{"formula": "L10 PtFe", "sg": "P4/mmm, #123", "lab value": "ordered moment = 2.8 μB (for Fe, by neutron diffraction, on a bulk sample)", "xc": "SCAN", "remark": "not the ground state", "density of electronic states g(E) within roughly 0.4 eV on either side of the Fermi level [states/eV per atom]": 0.697, "maximum local spin moment [μ_B]": 3.266}
{"formula": "tetragonal Cu2CrGeSe4", "sg": "I-42m, #121", "xc": "PET-OMat-S (machine-learned potential)", "remark": "without LO-TO splitting", "highest Γ-point phonon frequency [1/cm]": 237}
{"formula": "tetragonal Pd7Al", "sg": "I4/mmm, #139", "xc": "OFR2", "density of electronic states g(E) within roughly 0.2 eV on either side of the Fermi level [states/eV per atom]": 1.117}
{"formula": "rhombohedral Ba2SrTa2O8", "sg": "R-3m, #166", "xc": "mBJ", "remark": "doubtful", "reciprocal of the direction-averaged inverse hole effective mass [m_e]": 3.432}
{"formula": "hexagonal CsPuCO5", "sg": "P6_3/mmc, #194", "xc": "MACE-MPA-0 (machine-learned potential)", "remark": "without LO-TO splitting", "highest Γ-point phonon frequency [1/cm]": 1465}
{"formula": "tetragonal LuFeSi", "sg": "I4/mmm, #139", "xc": "HSE06", "remark": "doubtful: it relaxed to a cell whose proportions differ from the given one's by over 8%", "density of electronic states g(E) within roughly 0.2 eV on either side of the Fermi level [states/eV per atom]": 0.409, "spin polarisation in the vicinity of the Fermi level [%]": -5.10, "maximum local spin moment [μ_B]": 3.181, "relative energy E_rel (reference: Pnma structure) [meV atom⁻¹]": -379.5}
{"formula": "AlGaN2", "sg": "P-3m1", "xc": "M05", "computed Eg^dir [eV]": 4.385, "median of the energy distribution of optical transitions [eV]": 10.65}
{"formula": "double perovskite Pb2FeMoO6", "xc": "MACE-MPA-0 (machine-learned potential)", "volume [Å^3/atom]": 13.2}
{"formula": "TaNb9", "sg": "P4/mmm", "xc": "HSE06", "remark": "doubtful: it includes the strain energy of another functional's geometry", "formation energy from the elements [eV atom⁻¹]": 0.00}
{"formula": "Mg2HfZrN4", "sg": "P2/m", "case": "+2% biaxial strain in the (001) plane", "xc": "rev-vdW-DF2", "computed Eg^dir [eV]": 1.282}
{"formula": "monoclinic La4TaAs2Te", "sg": "P2/m, #10", "xc": "HSE12", "remark": "without LO-TO splitting", "highest Γ-point phonon frequency [1/cm]": 180}
{"formula": "Rb2CdPbTe4", "sg": "I-42m", "xc": "r2SCAN", "electron effective mass m* [m_e]": 0.31}